First-principles data

Crystal & Space group & Case & Theory & Result & measured \\
\hline
monoclinic Ba$_2$SbTe & #14 & non-spin-polarized & DFT-r2SCAN & calculated E$_g$^dir 0.33 eV & - \\
orthorhombic FeCl$_2$ (iron chloride) & #36 & - & r2SCAN+U+rVV10 & average volume per atom 21.6 Å³ per atom & FeCl2 (R-3m): volume 21.91 Å³/atom (diffraction) \\
tetragonal intermetallic LiBaBi & #129 & - & r2SCAN+rVV10 & net spin moment 0.00 μB/atom & - \\
orthorhombic Ta$_2$WB$_2$ (tantalum tungsten boride) & #65 & - & DFT-PBE & net spin moment 0.00 μB/atom & - \\
alpha-CrO$_4$Sr$_2$ & #139 & - & DFT-r2SCAN & net spin moment 0.00 μB/atom & - \\
AlCNb$_2$ MAX phase & #194 & - & DFT-r2SCAN & average volume per atom 14.6 Å³ per atom & - \\
monoclinic Cd$_5$Cl$_2$S$_4$ & #8 & - & DD-RSH-CAM with spin-orbit coupling & calculated E$_{gap}$ 3.32 eV & - \\
tetragonal KYF$_4$ (potassium yttrium fluoride) & #141 & - & r2SCAN+rVV10 & crystallographic density D$_x$ 3.83 g/cm^3; formation energy with respect to competing phases 54 meV per atom; atomization energy per atom 5.49 eV atom⁻¹ & KYF4 (phase not stated): density 3.6 g/cm³ \\
tetragonal Rb$_2$NiFeCl$_6$ (rubidium nickel iron chloride) & #123 & - & r2SCAN+U+rVV10 & average volume per atom 23.4 Å³ per atom & - \\
KFe2N2 & I4/mmm & - & DFT-PBE & maximum local magnetic moment 0.30 μ_B; J$_s$ 0.00 T; unsigned degree of spin polarisation at E$_F$ 0.0 %; min(E$_{non}$-FM) − E$_{FM}$ 0.0 meV per magnetic atom & - \\
triclinic BaGe$_2$HgSe$_6$ & #1 & - & r2SCAN+rVV10 & net spin moment 0.00 μB/atom & - \\
orthorhombic AsCu$_4$Te$_3$ & #42 & - & DFT-PBEsol & net spin moment 0.00 μB/atom & - \\
rhombohedral LiVF$_3$ (lithium vanadium fluoride) & #166 & - & DFT-r2SCAN & ΔE$_f$ -2.58 eV atom⁻¹ & - \\
orthorhombic intermetallic CeNi$_2$Cu$_2$Al & #65 & - & DFT-PBEsol & log10(T$_K$ in K) 3.5; Kondo-model probability of an empty cerium 4f shell 42 %; mean 4f hybridization function Δ(E) between E$_F$ − 3 eV and E$_F$ 156 meV & - \\
monoclinic HfSSe$_2$ & #11 & gap: HSE06, wavelength: 589, thickness: 500 & r2SCAN+rVV10 with independent particles and HSE06's gap, at long wavelengths & independent-particle refractive index in the long-wavelength limit 3.08; independent-particle birefringence Δn in the long-wavelength limit 0.915 & - \\
orthorhombic TlCdCl$_3$ (thallium cadmium chloride) & #62 & - & DFT-r2SCAN & calculated E$_g$^dir 3.83 eV & - \\